1. SrCa2Se3 in #71: DD-r2SCANH computed energy gap 3.7 eV
2. Rb4HCl2Br in #10: DFT-HSE06 computed energy gap 4.4 eV
3. PbWS4 in #1: DFT-HSE06 computed energy gap 0.0 eV
4. Ni5PtB6 in #8: DFT (LDA) computed energy gap 0.0 eV
5. TiMo2Ru in #139, in the TiTa2Ru lattice: WC computed energy gap 0.0 eV
6. PtPbF6 in #148, in the PdPbF6 lattice: r2SCAN+rVV10 computed energy gap 2.6 eV
7. AlVPd2 in #123: HISS computed energy gap 0.0 eV
8. chalcopyrite CuBS2, +2% equibiaxial strain in (110): GW (G0W0 from HSE06) computed energy gap 2.9 eV; vs lab value: unstrained CuBS2 (I-42d): band gap = 3.61 eV (powder, UV-Vis diffuse reflectance)
9. BeCd2Zn2Te5 in #160, in the BeHg2Zn2Te5 lattice: HISS computed energy gap 2.2 eV
10. Al3AsSb2 in #186: DFT-PBEsol computed energy gap 0.3 eV
11. Pt2In2Sn in P-3m1: GAM computed energy gap 0.0 eV
12. KScS2 in #166: DFT-r2SCAN computed energy gap 2.1 eV
13. MgYScAl in #216: HISS computed energy gap 0.0 eV
14. Cu2ZnSnSe3Te in #8, +2.4% biaxial (001) strain at constant perpendicular cell length: HSEsol+SOC (remark: doubtful) computed energy gap 0.2 eV
15. InBP2 in #160: HSE12s computed energy gap 0.5 eV
16. Li2SnGeSe2S2 in #8: WC computed energy gap 1.6 eV
17. Pb3S2Se in #15, -0.8% equibiaxial strain in (001): HISS+SOC computed energy gap 0.3 eV
18. ZrAgSn in #107: OFR2 computed energy gap 0.0 eV
19. Cr2CoAl3 in #123: DFT-r2SCAN (remark: not the ground state) computed energy gap 0.0 eV
20. TaRu2RhAl2 in #99: revTPSS computed energy gap 0.0 eV
21. YTeF in #187: LAK computed energy gap 1.3 eV
22. BeZnGeSiAs4 in #82: DFT (LDA) computed energy gap 0.6 eV
23. MoSeTe in #160, +3% biaxial (0001) strain at constant perpendicular cell length: HSE12 computed energy gap 1.0 eV
24. SrAgGe3 in #107: DFT-r2SCAN computed energy gap 0.0 eV
25. V6C5 in #12, in the Nb6C5 lattice: DFT-r2SCAN computed energy gap 0.0 eV; vs lab value: unstrained V6C5 (phase not stated): band gap = 0 eV (metallic, no gap)
26. Ga3AlBP5 in R3m: r2SCANh computed energy gap 1.6 eV
27. In5AlGa2N8 in Cm: DFT-HSE06 computed energy gap 1.2 eV
28. CdInAsS in #160, +1.5% uniaxial strain parallel to [0001]: DFT (LDA) computed energy gap 0.0 eV
29. Ba4ZnCuO6 in #12: sX-LDA computed energy gap 2.3 eV
30. YSeI in #59, -3% equibiaxial strain in (001): HLE16 computed energy gap 2.7 eV
31. Ba2NCl in #166: DD-RSH-CAM computed energy gap 2.6 eV
32. LiAlTe2 in I4/mcm: GW (G0W0 from r2SCAN) computed energy gap 2.2 eV